DFT results

Formula, Space group, System, Functional, Calculated lowest direct band-gap energy E_dir [eV], measured
ordered Mg0.5Zn0.5Se, "R-3m, #166", -1% biaxial strain in the (0001) plane, HSEsol, 1.541, -
rock-salt SrTe, -, -, GLLB-SC, 4.027, smallest direct gap 3.6 eV (optical spectroscopy)
2H-Si, -, -1.5% biaxial strain in the (10-10) plane, B3LYP, 2.141, "unstrained Si (Fd-3m): smallest direct gap 3.5 eV (298 K, at zone centre)"
fluorite CdF2, "Fm-3m, #225", at 3 GPa, PBEsol, 3.437, CdF2 (Fm-3m) at ambient pressure: smallest direct gap 8.4 eV
wurtzite GeC, -, "+2% biaxial strain in the (0001) plane, other dimensions held", B3LYP, 4.102, -
zinc-blende AlP, "F-43m, #216", +1% biaxial strain in the (001) plane, PBE0, 4.775, "unstrained AlP (cubic, F-43m): smallest direct gap 3.6 eV (4.2 K, at Γ point)"
antifluorite Na2Te, -, at 3 GPa, HSE06@PBE, 3.213, -
ScAl2N3, P3m1, on the lattice of GaAl2N3, GW (G0W0 from PBE), 4.159, -